With DFT (r2SCAN), we obtain for orthorhombic ordered HfGe<sub>0.5</sub>Si<sub>1.5</sub> in C222<sub>1</sub> an average volume per atom of 16 Å^3/atom.
Calculations on rhombohedral Ca<sub>8</sub>In<sub>15</sub>AsO<sub>32</sub> in R-3m (NSP calculation) with r²SCANh yield an average volume per atom of 14 Å^3/atom.
With DFT (r2SCAN), we obtain for hexagonal Mn<sub>5</sub>Si<sub>3</sub> an average volume per atom of 13 Å^3/atom. Experimentally, Mn5Si3 (P63/mcm) has a volume of 12.38 Å³/atom (diffraction).
With DFT (r2SCAN), we obtain for tetragonal Hf-Ti-Re compound HfTiRe in P4/nmm an average volume per atom of 18 Å^3/atom.
Calculations on NaCl-type RhN with DFT (r2SCAN) yield an average volume per atom of 10 Å^3/atom.
Calculations on hexagonal Ca<sub>3</sub>Co(CN)<sub>3</sub> in P6<sub>3</sub>/m with DFT (r2SCAN) yield an average volume per atom of 15 Å^3/atom.
Calculations on tetragonal RbCu<sub>4</sub>S<sub>3</sub> (rubidium copper sulfide) in P4/mmm with DFT (r2SCAN) yield an average volume per atom of 18 Å^3/atom.
Calculations on Gd2Os in Pnma with DFT (r2SCAN) yield an average volume per atom of 24 Å^3/atom.
With DFT (r2SCAN), we obtain for orthorhombic Gd<sub>11</sub>ScAl<sub>20</sub>O<sub>48</sub> (gadolinium scandium aluminum oxide) in F222 an average volume per atom of 11 Å^3/atom.
With r²SCAN+rVV10, we obtain for La9Bi5O5 in P4/n an average volume per atom of 27 Å^3/atom.
With DFT (r2SCAN), we obtain for Ca3Ga2O6 in I4/mmm an average volume per atom of 12 Å^3/atom.
With r²SCAN+U, we obtain for triclinic Ba<sub>7</sub>BiW<sub>16</sub>O<sub>48</sub> (barium bismuth tungsten oxide) in P1 an average volume per atom of 16 Å^3/atom.
Calculations on monoclinic Ag<sub>8</sub>Pt(BC<sub>4</sub>N<sub>4</sub>)<sub>7</sub>(CN)<sub>4</sub> in Cm with PBE0 yield an average volume per atom of 19 Å^3/atom.
With r²SCAN+rVV10, we obtain for rock salt BaO an average volume per atom of 21 Å^3/atom.
With DFT (r2SCAN), we obtain for hexagonal Zr<sub>5</sub>Sb<sub>3</sub>O in P6<sub>3</sub>/mcm an average volume per atom of 20 Å^3/atom.
With DFT (r2SCAN), we obtain for monoclinic AcN<sub>2</sub> (actinium nitride) in C2/c an average volume per atom of 16 Å^3/atom.
Calculations on tetragonal Mn-Ni-Cu compound Mn<sub>3</sub>Ni<sub>12</sub>Cu in P4/mmm with DFT (r2SCAN) yield an average volume per atom of 11 Å^3/atom.
With DFT (r2SCAN), we obtain for W3GaAl3Ge2 in C2 an average volume per atom of 15 Å^3/atom.
Calculations on tetragonal BaCu<sub>6</sub>As<sub>2</sub> (barium copper arsenide) in P4/mmm with DFT (r2SCAN) yield an average volume per atom of 17 Å^3/atom.
Calculations on monoclinic Mg<sub>32</sub>Rh<sub>31</sub>PbSi<sub>32</sub> (magnesium rhodium lead silicide) in Cm with DFT (r2SCAN) yield an average volume per atom of 15 Å^3/atom.
Calculations on monoclinic BaP<sub>2</sub> (barium phosphide) in P2<sub>1</sub>/c with DFT (r2SCAN) yield an average volume per atom of 27 Å^3/atom.
Calculations on cubic La<sub>4</sub>SnTe<sub>3</sub> (lanthanum tin telluride) in Pm-3m with r²SCAN+rVV10 yield an average volume per atom of 34 Å^3/atom.
Calculations on triclinic FeSi<sub>15</sub>(CN<sub>2</sub>)<sub>8</sub>N<sub>16</sub> in P1 with r²SCAN0 yield an average volume per atom of 13 Å^3/atom.
With DFT (r2SCAN), we obtain for cubic RbTaO<sub>3</sub> an average volume per atom of 13 Å^3/atom. Experimentally, RbTaO3 (C2/m) has a volume of 16.53 Å³/atom (diffraction).